First-principles data

Formula & Symmetry & System & Functional & Remark & Calculated smallest direct gap [eV] & experimental value \\
\hline
PbTiO₂S & Pmm2, orthorhombic & 3 GPa & HSE & - & 1.246 & - \\
Al2PSb & P3m1 & -3% uniaxial strain along [11-20] & HSE06@PBE & - & 0.732 & - \\
Cd₅SSe₂Te₂ & R3m, rhombohedral & - & HSE & - & 0.892 & - \\
diarsenic pentoxide (As₂O₅) & Fdd2, orthorhombic & biaxial ε_∥ = +2.4%, (100) plane & HSE06@PBE & - & 4.026 & - \\
MgZn₂O₃ & Pmm2, orthorhombic & - & HSE06@PBE & - & 3.034 & MgZn2O3 (alloy, P63mc): band gap 3.99 eV (film, optical transmission) \\
cubic RbCdF3 & Pm-3m & on the lattice of CsCdF3 & PBEsol+D3 & - & 4.417 & - \\
ScGaAl₂O₆ & R3, rhombohedral & - & GGA-PBE & - & 4.683 & - \\
InAlAsP & Pmn2₁, orthorhombic & - & HSE06@PBE & - & 2.019 & - \\
β-gallia & C2/m, monoclinic & uniaxially strained by +3% along [010] & HSE06@PBE & - & 3.512 & unstrained Ga2O3 (β, C2/m): smallest direct gap 4.9 eV (ARPES) \\
K₃CO₃F & R3̄c, rhombohedral & biaxial ε_∥ = -2%, (101̄0) plane & HSE06@PBE & - & 5.788 & - \\
WMo₃Te₈ & P6̄m2, hexagonal & uniaxially strained by +2% along [11̄00] & rVV10 & - & 0.806 & - \\
SnGe2SiO8 & Pmmm & +1.5% biaxial strain in the (001) plane & PBE0@PBE & - & 3.502 & - \\
Ga₃AlN₄ & Cm, monoclinic & biaxial ε_∥ = +1%, (001) plane & PBE0@PBE & - & 3.833 & Ga3AlN4 (alloy, P63mc): band gap 3.95 eV (film, 106 nm, 300 K, spectroscopic ellipsometry) \\
Ru₄Ge₃Si & R3, rhombohedral & - & AM05 & doubtful: the gap is so narrow that the bands may be crossed or inverted & 0.245 & - \\
strontium zirconium oxide (SrZrO₃) & R3m, rhombohedral & constrained to the SrTiO₃ lattice & GW (G0W0@PBE) & - & 5.569 & - \\
In₃GaO₆ & R3, rhombohedral & +1.2% shear deformation between [0001] and [112̄0] & HSE06@PBE & - & 2.686 & - \\
Na3AgS2 & Ibam & - & GGA-PBEsol & - & 2.544 & - \\
SnWS₃Se & P3m1, trigonal & biaxial ε_∥ = -1%, (0001) plane & r²SCAN+D3(BJ) & doubtful: the gap is so narrow that the bands may be crossed or inverted & 1.376 & - \\
BeGeS₃ & R3m, rhombohedral & biaxial ε_∥ = -1.6%, (0001) plane & r²SCAN+rVV10 & - & 1.396 & - \\
Ga₂InP₃ & P3m1, trigonal & - & GW (G0W0@PBE) & - & 1.657 & - \\
MgZn₂S₃ & P3m1, trigonal & - & r²SCAN & - & 2.905 & - \\
Ga₃AlSb₄ & P3m1, trigonal & - & HSE06@PBE & - & 0.674 & - \\
rock-salt PbSe & Fm-3m & - & PW91 & - & 0.438 & smallest direct gap 0.29 eV (rocksalt, 300 K) \\
BaMg₂Bi₂ & P3̄m1, trigonal & - & revPBE & - & 0.520 & - \\